DFT results

Task: estimate the AM05 result for SnO2 (tin dioxide) (P6222, No. 180).
Answer: electron band mass 0.36 m₀
When SnO2 (P42/mnm) is measured, the electron mass is 0.3 m_e (density-of-states).

Task: estimate the PBE result for barium thallium rhenium oxide (Ba2TlReO6) (Fm-3m, No. 225) (remark: doubtful).
Answer: theoretical electronic band gap 0.38 eV

Q: What does PET-MAD-S 1.6 (machine-learned potential) give for ordered Hf0.5Ti0.5NbN2 (Pmm2, No. 25) ((001) plane strained biaxially by +1.5%, remaining dimensions unchanged)?
A: The strain-induced change in total energy is 8.818 meV per atom and the average in-plane stress (tensile positive) is 8.359 GPa.

Task: estimate the PBEsol+D3(BJ)-ATM result for AlSb (F-43m) (+0.8% biaxial strain in the (001) plane).
Answer: strain-induced change in total energy 0.909 meV per atom and average in-plane stress (tensile positive) 0.637 GPa

Q: What does HSE06@PBE give for zirconium platinum sulfide (ZrPtS4) (P2/m, No. 10) (-2% (100) biaxial strain)?
A: The theoretical smallest valence-to-conduction band gap at the same k-point is 1.659 eV.

Q: What does HSEsol give for stannite CZTSe?
A: The theoretical electronic band gap is 0.54 eV.
In the lab, Cu2ZnSnSe4 (tetragonal, I-4) shows a band gap of 1.0 eV.

Task: estimate the vdW-DF-cx result for ordered Cd0.5Hg0.5S0.5Se0.5 (Pmm2, No. 25) (+3.6% (001) biaxial strain).
Answer: average volume per atom 26.8 Å³/atom

Q: What does PBE give for cubic aluminum nitride (F-43m, No. 216)?
A: The bulk modulus B0 is 189 GPa.
In experiments on AlN (P63mc), the bulk modulus is 200 GPa (polycrystal, ultrasonic).

Q: What does MACE-MPA-0 (machine-learned potential) give for TaSiC2 (P-4m2, No. 115) (remark: without LO-TO splitting)?
A: The ω_max(Γ) is 564 cm⁻¹.

Q: What does PBE give for cubic perovskite yttrium orthoaluminate (under 2.5 GPa pressure)?
A: The directionally averaged hole effective mass (harmonic mean) is 0.741 m₀.

Q: What does MACE-MPA-0+D3(BJ) (machine-learned potential) give for CuAsPCl (P3m1, No. 156)?
A: The elastic stiffness c11 is 70.10 GPa, the elastic stiffness c12 is 30.02 GPa, the elastic stiffness c13 is 18.62 GPa, the elastic stiffness c33 is 46.09 GPa and the elastic stiffness c44 is 4.82 GPa.

Q: What does MACE-MPA-0+D3(BJ) (machine-learned potential) give for TlPbI3 (thallium lead iodide) (Pm-3m, No. 221)?
A: The enthalpy of formation is -0.81 eV per atom.

Task: estimate the PBE result for Sr2RuSnO6 (P4/mcc).
Answer: total magnetic moment per atom 0.21 Bohr magnetons per atom

Task: estimate the PET-MAD-S 1.6 (machine-learned potential) result for yttrium scandium aluminum nitride (YScAlN3) (P3m1, No. 156) (-1.6% (10-10) biaxial strain).
Answer: strain-induced change in total energy 7.169 meV per atom and average in-plane stress (tensile positive) -6.586 GPa

Q: What does PBE give for IrRh2 intermetallic (P-3m1, No. 164)?
A: The unit-cell edge length a is 2.719 Å, the lattice parameter c is 6.671 Å, the calculated density is 15.48 g/cm^3, the mean nearest-neighbor separation is 2.715 Å, the minimum first-shell distance around Ir is 2.715 Å and the longest Ir–neighbour distance in the first coordination sphere is 2.719 Å.

Task: estimate the SevenNet-0 (machine-learned potential) result for Ni6BSi2 (P-62m, No. 189) (+1% (0001) biaxial strain).
Answer: strain-induced change in total energy 0.774 meV per atom and average in-plane stress (tensile positive) 1.219 GPa

Task: estimate the PBEsol result for a sheet of WSSe.
Answer: enthalpy of formation -0.73 eV per atom

Q: What does PBE give for In3Cu5O4 (C2/m)?
A: The average volume per atom is 17.6 Å³/atom.

Q: What does PBE+D3(BJ) give for InBNSb (Cm, No. 8) (under 1.5 GPa pressure)?
A: The average volume per atom is 17.4 Å³/atom.

Task: estimate the PBE+D3(BJ) result for 2H-tungsten diselenide.
Answer: electron band mass 0.45 m₀

Task: estimate the PBE+U result for gadolinium niobium antimonide (Gd3NbSb5) (P63/mcm, No. 193).
Answer: total magnetic moment per atom 0.80 Bohr magnetons per atom

Task: estimate the PBE result for scandium cobalt silicide (Sc3Co2Si3) (Cmcm, No. 63).
Answer: unit-cell edge length a 3.929 Å, unit cell dimension b 9.939 Å and lattice parameter c 12.83 Å

Task: estimate the SevenNet-0 (machine-learned potential) result for PtHgO2 (P21/c) (+2% uniaxial strain along [010]) (remark: doubtful: it relaxed to a cell whose proportions differ from the given one's by over 8%).
Answer: average volume per atom 15.6 Å³/atom

Task: estimate the PBE result for Fe4CoPt3 intermetallic (I4/mmm, No. 139) ((001) plane strained biaxially by +2.4%, remaining dimensions unchanged).
Answer: density of electronic states g(E) within roughly 0.2 eV on either side of the Fermi level 0.935 states/eV per atom, spin polarization near the Fermi level -62.89 %, max. atomic spin moment ms 2.929 μ_B and average in-plane stress (tensile positive) 8.686 GPa